formula; space group; case; theory; remark; result; measured
anticotunnite Li₂O; -; -; MACE-MPA-0 (machine-learned potential); -; enthalpy of formation -1.83 eV per atom; Li2O (fluorite type, Fm-3m): formation enthalpy -142.4 kcal/mol, or -2.058 eV/atom (298 K)
yttrium nickel telluride (Y₂Ni₂Te); No. 187; -; HSEsol+SOC; without LO-TO splitting; ω_max(Γ) 247 cm-1; -
Rb3TeH; Pm-3m; -; HSE06; -; calculated direct gap E_g,dir 3.409 eV; -
indium zinc hafnium nitride (In₂ZnHfN₄); No. 6; -; PBEsol; -; K_0 141 GPa; -
barium silver gold oxide (Ba₂AgAuO₄); No. 12; -; r2SCAN; doubtful: the cell and its end members may not have kept one structure; energy relative to the composition-weighted average of BaAuO₂ and BaAgO₂ in their C2/m forms 52.29 meV atom⁻¹; -
yttrium hafnium nitride (YHf₂N₃); No. 164; uniaxially strained by +2% along [0001], zero transverse strain; HSE06; without LO-TO splitting; ω_max(Γ) 511 cm-1; -
HfGeO₄; No. 113; -; PET-OMAD-S (machine-learned potential); -; K_0 216 GPa; HfGeO4 (I41/a): bulk modulus 242 GPa
lithium lanthanum telluride (LiLaTe₂); No. 166; -; r2SCAN+D4; -; "lowest zone-centre optic mode frequency (negative when imaginary) 88.45 cm-1; mean electronic dielectric constant ε_∞ 7.256; mean long-wavelength refractive index 2.694; extraordinary minus ordinary refractive index -0.165"; -
potassium titanium hydride (K₂TiH₆); No. 189; -; PBEsol; -; enthalpy of formation -0.30 eV per atom; -
sodium strontium rhodium fluoride (NaSrRhF₆); No. 149; -; PBEsol; -; enthalpy of formation -2.63 eV per atom; -
thallium cadmium zinc fluoride (Tl₂CdZnF₆); No. 123; ε_biax = -1.2% in the (001) plane; r2SCAN; -; "unit cell dimension a 4.248 Å; unit cell dimension c 8.538 Å; calculated density 7.550 g/cm^3; mean nearest-neighbour distance 2.236 Å; shortest bond length from F to its first coordination sphere 1.960 Å; largest F–ligand distance in the first coordination shell 2.124 Å"; -
Zn₄S₃Te; No. 25; -; LDA; -; enthalpy of formation -0.53 eV per atom; -
orthorhombic Cu₂GeSe₃; No. 44; -; TM; -; electronic DOS in a window of about ±0.2 eV centered on the Fermi energy 0.138 states/eV per atom; -
NbTiMo₄ intermetallic; No. 65; -; BEEF-vdW; -; electronic DOS in a window of about ±0.2 eV centered on the Fermi energy 0.612 states/eV per atom; -
cadmium mercury zinc sulfide (CdHg₂ZnS₄); No. 8; uniaxially strained by -1.5% along [100], zero transverse strain; PBEsol; -; lowest zone-centre optic mode frequency (negative when imaginary) 21.45 cm-1; -
Rb₂Li₂Cd₂SeS₃; No. 5; -; r2SCAN; -; "mean separation ⟨d⟩ between sulfur and its 4 closest neighbors 2.546 Å; mean separation ⟨d⟩ between selenium and its 4 closest neighbors 2.654 Å"; -
cadmium tin oxide (CdSn₄O₅); No. 119; -; LDA; doubtful: it includes the strain energy of another functional's geometry; enthalpy of formation -1.14 eV per atom; -
tin platinum selenide (SnPt₂Se₆); No. 164; +1.5% biaxial strain in (0001), no Poisson relaxation; r2SCAN+D3(BJ)+SOC; -; "electronic DOS in a window of about ±0.2 eV centered on the Fermi energy 0.093 states/eV per atom; elastic strain energy 6.210 meV atom⁻¹; avg. in-plane stress (+ = tension) 2.803 GPa"; -
SnHfS2Se2; C2; -; PBEsol; -; enthalpy of formation -0.71 eV per atom; -
L12 Pt3Cu; Pm-3m; -; HSE06; -; electronic DOS in a window of about ±0.2 eV centered on the Fermi energy 0.600 states/eV per atom; -
pyrochlore Lu₂V₂O₇; No. 227; uniaxially strained by +2.4% along [110]; BLYP; -; total magnetic moment per atom 0.18 μB per atom; Lu2V2O7 (Fd-3m): net moment 0.176 μB/atom (at 5 K, by magnetisation measurements, on a polycrystal)
SO₃; No. 182; -; optB88-vdW; -; cell volume per atom 7.8 Å3/atom; SO3 (Pna21): volume 14.34 Å³/atom (diffraction)
NaCl-type MgSe; -; uniaxially strained by +3.6% along [001]; r2SCAN+D3(BJ); -; static dielectric constant ε_0 20.7; -
strontium calcium titanium nitride (SrCaTi₂N₄); No. 99; -; PET-OMAD-S (machine-learned potential); -; cell volume per atom 13.7 Å3/atom; -